niobium monoarsenide [I4_1md], at the lattice parameters of NbP by CHGNet 0.3.0 (machine-learned potential) → polycrystalline shear modulus in the Voigt-Reuss-Hill approximation 47.97 GPa, aggregate Young's modulus Y (VRH) 136.3 GPa, second-order elastic constant C11 364.0 GPa, second-order elastic constant C12 293.6 GPa, second-order elastic constant C13 265.5 GPa, second-order elastic constant C33 283.8 GPa
zinc-blende aluminium phosphide [F-43m], under uniaxial strain of -1.5% in the [110] direction by r2SCAN+D3(BJ) → lowest zone-center optical phonon frequency (negative if imaginary) 446.3 cm-1
magnesium zinc nitride Mg3ZnN [Pm-3m] by DFT (PBE) → lowest zone-center optical phonon frequency (negative if imaginary) 139.0 cm-1
magnesium zinc oxide MgZn7O8 [Pm], under biaxial strain of -1.6% in the (010) plane by DFT (PBE) → first-shell O bond distance (max.) 2.007 Å, ε_zz (z normal to the (010) plane) 1.740 %
intermetallic Cd3In [Immm], under uniaxial strain of -0.8% in the [100] direction by DFT (PBEsol) → theoretical bandgap 0.00 eV
infinite-layer CaCoO2 [P4/mmm], under uniaxial strain of +0.8% in the [100] direction by DFT (PBE) → atomic volume 11.8 Å³/atom
indium gallium phosphide InGa5P6 [Cm], under biaxial strain of +3% in the (001) plane by r2SCAN+D3(BJ)-ATM (remark: without LO-TO splitting) → top zone-centre optical mode 372 cm-1
indium gallium arsenide InGaAs2 [Cm], under uniaxial strain of +1.6% in the [010] direction by HSEsol → theoretical bandgap 0.62 eV; vs observed: Ga0.5In0.5As (alloy, F-43m): band gap = 0.72 eV (polycrystal, 300 K, direct, n = 5e16 to 2.5e18 cm-3, photoconductivity)
α-elemental iron by r2SCAN meta-GGA → second-order elastic constant C12 156.4 GPa, second-order elastic constant C44 103.4 GPa, maximum site-projected spin moment 2.806 μB, Poisson's ratio (Voigt–Reuss–Hill average) 0.332, longitudinal sound velocity v_l (polycrystalline) 5.881 km/s, isotropic aggregate V_S 2.949 km/s; vs observed: C12 = 141 GPa (α, single crystal), C44 = 116 GPa (bcc, 250 K), ordered moment = 2.22 μB (bcc, for Fe, polarised neutron diffraction), Poisson's ratio = 0.29 (α, bcc), longitudinal speed of sound = 5.97 km/s (polycrystal, 300 K, inelastic X-ray scattering), transverse speed of sound = 3.24 km/s (α, 298 K)
spinel zinc thiochromite [Fd-3m], under biaxial strain of -2.4% in the (001) plane by optB88-vdW → magnetic moment 0.85 μ_B/atom; vs observed: unstrained ZnCr2S4 (Fd-3m): saturation moment per atom = 0.8571 μB (single crystal, in a saturating field, 1.5 K, pulsed-field magnetisation)
gallium telluride Ga4Te [P-42_1c] by PET-OMat-S (machine-learned potential) (remark: doubtful: it relaxed to a cell whose proportions differ from the given one's by over 8%) → E_form 0.04 eV/atom
barium zinc nitride Ba2ZnN2 [I4/mmm] by DFT (PBEsol) → lowest zone-center optical phonon frequency (negative if imaginary) 76.41 cm-1
MoSi2C3 [P3m1] by PET-MAD-S 1.6 (machine-learned potential) → E_form 0.03 eV/atom
indium aluminum gallium phosphide In3AlGa2P6 [P31m] by optB86b-vdW → direction-averaged hole mass m_h (harmonic mean) 0.244 m_e
TiSnSi2O8 [Pmmn] by DFT (PBE) → theoretical density 4.951 g/cm3, average nearest-neighbor distance 1.823 Å, unit cell dimension a 6.291 Å, b lattice parameter 6.390 Å, c-axis lattice parameter 5.852 Å
strontium calcium ruthenium oxide SrCaRu2O6 [I-42m] by DFT (PBE) → E_form -1.77 eV/atom
yttrium lanthanum oxide YLaO3 [P3m1] by r2SCAN meta-GGA → E_form -3.79 eV/atom
BaCoAgIn2 [I4mm] by DFT (PBEsol) → DOS near E_F (about ±0.2 eV) 0.915 states/eV per atom, spin polarisation of the electronic states near the Fermi level -18.79 %
MnFeP2S6 [C2], +2.25% uniaxial strain along [010], other dimensions held by rev-vdW-DF2 → magnetic moment 0.81 μ_B/atom
ruthenium silicide RuSi2 [Fm-3m] by DFT (PBEsol) → DOS near E_F (about ±0.2 eV) 0.734 states/eV per atom, average v_F 5.722 10⁵ m/s
Zn3SeTe2 [P3m1] by PET-OMAD-S (machine-learned potential) (remark: without LO-TO splitting) → top zone-centre optical mode 214 cm-1
Pb3Ti2SnO9 [Cm], +4.5% shear strain between [001] and [010] by DFT (PBEsol) (remark: doubtful) → electron effective mass m* 1.73 m_e
Li2PdO2 [Immm], -1.5% uniaxial strain along [010] by MACE-MPA-0 (machine-learned potential) → elastic strain energy 0.889 meV atom⁻¹, uniaxial stress (tension positive) -1.762 GPa
SnSi5C6 [P3m1], at 4.5 GPa by PET-OMat-S (machine-learned potential) (remark: without LO-TO splitting) → top zone-centre optical mode 928 cm-1
scandium aluminum nitride Sc5AlN6 [C2/m] by vdW-DF (remark: doubtful: the gap is so narrow that the bands may be inverted) → electron effective mass m* 0.24 m_e
perovskite-type RbNbO3 [Amm2] by optB88-vdW (remark: without LO-TO splitting) → top zone-centre optical mode 625 cm-1
titanium molybdenum platinum silicide Ti2MoPtSi4 [Pm], at a pressure of 4 GPa by PET-MAD-S 1.6 (machine-learned potential) → atomic volume 14.5 Å³/atom
barium lead hafnium oxide BaPbHf2O6 [P4/mmm], under biaxial strain of -2% in the (001) plane by PBE0@PBE → theoretical minimum direct band gap 5.554 eV
MoSeS [P-3m1], +1.6% biaxial strain in the (0001) plane by r2SCAN+D3(BJ) → theoretical minimum direct band gap 0.661 eV
InAl2As2Sb [P3m1] by PET-OMat-S (machine-learned potential) → E_form -0.28 eV/atom
rock-salt silver(I) chloride, under uniaxial strain of -0.75% in the [110] direction by DFT-LDA → electron effective mass m* 0.25 m_e; vs observed: unstrained AgCl (Fm-3m): electron mass = 0.302 m_e
rutile TiO2 [P42/mnm], +1.5% biaxial strain in the (001) plane by Buckingham (force field) → atomic volume 10.3 Å³/atom; vs observed: unstrained TiO2 (P42/mnm): volume = 10.41 Å³/atom (diffraction)